{"compound": "cubic CoMn", "space_group": "Pm-3m, No. 221", "system": "under uniaxial strain of +4.5% in the [001] direction, other dimensions fixed", "method": "PBEsol+DMFT", "computed Eg [eV]": 0.0}
{"compound": "cubic ferrosoferric oxide", "system": "+2% axial strain in the [110] direction", "method": "DFT-PBEsol", "V/N [Å³/atom]": 10, "observed": "unstrained Fe3O4 (Fd-3m): volume 10.58 Å³/atom (diffraction)"}
{"compound": "triclinic Bi2RbCsO5", "space_group": "P1, No. 1", "method": "DFT-PBEsol", "cell parameter a [Å]": 5.873, "lattice constant b [Å]": 6.659, "c lattice constant [Å]": 6.757, "ρ_calc [g/cc]": 5.828, "average nearest-neighbor distance [Å]": 2.266}
{"compound": "rhombohedral WHfCSi", "space_group": "R3m, No. 160", "system": "under 10 GPa pressure", "method": "DFT-PBEsol", "remark": "doubtful: the average over energy may be far from the value at the Fermi level itself, and can even change the other way", "near-Fermi-level density of states (DOS, window half-width ≈ 0.2 eV) [states/eV per atom]": 0.419}
{"compound": "cubic CuCo4Ti", "space_group": "F-43m, No. 216", "method": "DFT-r2SCAN", "remark": "doubtful", "net spin moment [Bohr magnetons per atom]": 0.9}
{"compound": "tetragonal SnPbO2Br2", "space_group": "P4mm, No. 99", "method": "r2SCAN+rVV10", "enthalpy of formation [eV per atom]": -1.2}
{"compound": "tetragonal AlRh2Fe", "space_group": "P4/mmm, No. 123", "method": "PBEsol+SOC", "net spin moment [Bohr magnetons per atom]": 1.0}
{"compound": "tetragonal Ru3CrLa2P4", "space_group": "P-4m2, No. 115", "method": "DFT-r2SCAN", "net spin moment [Bohr magnetons per atom]": 0.3}
{"compound": "tetragonal CuRh5Mn2", "space_group": "I4/mmm, No. 139", "system": "under 16 GPa pressure", "method": "DFT-r2SCAN", "remark": "not the ground state", "net spin moment [Bohr magnetons per atom]": 0.0}
{"compound": "cubic InFe4Ti", "space_group": "F-43m, No. 216", "method": "AM05+SOC", "remark": "doubtful", "near-Fermi-level density of states (DOS, window half-width ≈ 0.2 eV) [states/eV per atom]": 0.688, "largest atomic spin magnetic moment [μ_B]": 1.902, "maximum absolute site-resolved orbital moment m_orb [μ_B]": 0.049}
{"compound": "trigonal Tl3ClBr2", "space_group": "P-3m1, No. 164", "method": "DFT (LDA)", "remark": "doubtful", "conduction-band effective mass [mₑ]": 0.27}
{"compound": "MgSc2Ru", "space_group": "P4/mmm", "method": "MACE-MPA-0 (machine-learned potential)", "enthalpy of formation [eV per atom]": -0.4}
{"compound": "tetragonal Au2PdTa3", "space_group": "P4/mmm, No. 123", "system": "keeping the Ta3PdPt2 lattice", "method": "DFT-r2SCAN", "near-Fermi-level density of states (DOS, window half-width ≈ 0.2 eV) [states/eV per atom]": 0.581}
{"compound": "tetragonal GaNi5P", "space_group": "P4/mmm, No. 123", "method": "DFT-r2SCAN", "ρ_calc [g/cc]": 8.310, "average nearest-neighbor distance [Å]": 2.301, "cell parameter a [Å]": 3.576, "c lattice constant [Å]": 6.159, "mean distance between the gallium site and the 12 closest atoms [Å]": 2.522}
{"compound": "rhombohedral Al6InP7", "space_group": "R3m, No. 160", "system": "under uniaxial strain of +2% in the [11-20] direction, other dimensions fixed", "method": "DFT-r2SCAN", "conduction-band effective mass [mₑ]": 0.35}
{"compound": "monoclinic AlNbO4", "space_group": "C2/m", "system": "+1.5% shear strain between [100] and [010]", "method": "DD-RSH-CAM", "computed Eg [eV]": 6.8}
{"compound": "monoclinic FeCSi", "space_group": "C2/m, No. 12", "system": "ferromagnetic order", "method": "DFT-PBEsol", "enthalpy of formation [eV per atom]": 0.2}
{"compound": "C3Cl3N3", "space_group": "C2/c", "system": "at 8 GPa", "method": "SevenNet-0+D3(BJ) (machine-learned potential)", "V/N [Å³/atom]": 13, "observed": "C3Cl3N3 (Pmmn) at ambient pressure: volume 21.63 Å³/atom (diffraction)"}
{"compound": "rambergite (manganese monosulfide)", "system": "under 6 GPa pressure", "method": "mBEEF", "remark": "not the ground state", "net spin moment [Bohr magnetons per atom]": 0.4}
{"compound": "orthorhombic PbSnGe4Si10", "space_group": "Amm2, No. 38", "system": "+0.75% biaxial strain parallel to (010)", "method": "DFT-r2SCAN", "mh* (harmonic average over directions) [mₑ]": 0.156, "energy relative to the unstrained structure [meV atom⁻¹]": 1.363, "direction-averaged in-plane stress σip (positive for tension) [GPa]": 1.352}
{"compound": "BaAl2ZrO6", "space_group": "R32", "system": "on the lattice of BaAl2TiO6", "method": "MS1", "computed lowest direct band-gap energy E_dir [eV]": 3.447}
{"compound": "monoclinic Cu3Ag7", "space_group": "C2/m, No. 12", "method": "MACE-MPA-0 (machine-learned potential)", "remark": "without LO-TO splitting", "maximum zone-center phonon frequency (no LO-TO splitting) [1/cm]": 201}
{"compound": "Ti5Pb4", "space_group": "I4/mmm", "system": "on the lattice of Ti5In4", "method": "DFT-PBEsol", "average nearest-neighbor distance [Å]": 2.775, "mean distance between the lead site and the 14 closest atoms [Å]": 3.106}
{"compound": "hexagonal AlW2HfC2", "space_group": "P63/mmc, No. 194", "method": "DFT-r2SCAN", "near-Fermi-level density of states (DOS, window half-width ≈ 0.4 eV) [states/eV per atom]": 0.426}